DFT results

Task: estimate the TM result for tetragonal SnAg$_3$Ni$_{12}$ in P4/mmm, No. 123.
Answer: density of states within about 0.4 eV of the Fermi energy 1.158 states/eV per atom, degree of spin polarisation around E$_F$ -47.13 % and highest spin magnetic moment among all atomic sites 0.553 Bohr magnetons

Q: What does GGA-PBEsol give for monoclinic Ga$_2$InAlCu$_2$Ag$_2$Se$_4$Te$_4$ in C2, No. 5 (+1% equibiaxial strain in (100))?
A: The E(ε) − E(0) is 1.448 meV/atom and the mean biaxial stress (tension positive) is 0.931 GPa.

Q: What does RPA@r2SCAN give for WSSe in R3m?
A: The total energy with respect to the P3m1 configuration with 13% unlike-atom pairs is -6.143 meV/atom.

Q: What does PET-OMat-S (machine-learned potential) give for cubic MnBa$_2$TeO$_6$ in Fm$\bar{3}$m, No. 225?
A: The longitudinal wave speed c$_L$ in a polycrystal is 5.516 km/s, the polycrystalline transverse sound velocity is 3.069 km/s and the Θ$_D$ (elastic) is 417.4 K.

Q: What does rev-vdW-DF2 give for trigonal ZrSn$_4$S$_{10}$ in P$\bar{3}$m1, No. 164?
A: The V/N is 22.9 A^3/atom.

Q: What does HSE give for AlVO4 in I41/amd?
A: The density is 3.622 g/cm3, the ⟨d$_{NN}$⟩ is 1.717 Å, the lattice parameter a is 5.688 Å, the unit-cell parameter c is 8.046 Å and the ⟨d$_{NN}$⟩ (Al site, 8-fold coordination) is 2.560 Å.

Q: What does DFT-LDA give for cubic HgPtVLi in F$\bar{4}$3m, No. 216?
A: The direction-averaged hole mass m$_h$ (harmonic mean) is 0.241 m₀, the Voigt–Reuss–Hill shear modulus is 36.90 GPa, the Hill Young's modulus E$_H$ is 102.8 GPa, the elastic stiffness constant C$_{11}$ is 179.5 GPa and the elastic stiffness constant C$_{12}$ is 152.1 GPa.

Q: What does EAM (force field) give for Ag4CuAl3 in P2/m?
A: The Voigt–Reuss–Hill shear modulus is 32.78 GPa, the Hill Young's modulus E$_H$ is 89.48 GPa, the polycrystalline Poisson's ratio ν (Hill average) is 0.365, the longitudinal wave speed c$_L$ in a polycrystal is 4.586 km/s, the polycrystalline transverse sound velocity is 2.115 km/s and the Θ$_D$ (elastic) is 279.7 K.

Task: estimate the rVV10 result for triclinic C$_{10}$H$_{24}$Cu$_2$N$_4$O$_8$ in P$\bar{1}$, No. 2 (under 4 GPa pressure) (remark: not the ground state).
Answer: total magnetic moment per atom 0.00 μ_B/atom

Task: estimate the r2SCAN+D3(BJ) result for rutile MgF$_2$.
Answer: computed energy band gap 8.18 eV
In the lab, MgF2 (P42/mnm) shows a band gap of 12.4 eV (reflectance).

Task: estimate the GGA-PBEsol result for orthorhombic AgC$_2$N$_3$ in Pnma, No. 62.
Answer: V/N 15.2 A^3/atom
When it is measured, the volume is 14.53 Å³/atom (diffraction).

Q: What does r²SCAN give for orthorhombic W$_7$Si in Fmmm, No. 69?
A: The V/N is 15.5 A^3/atom.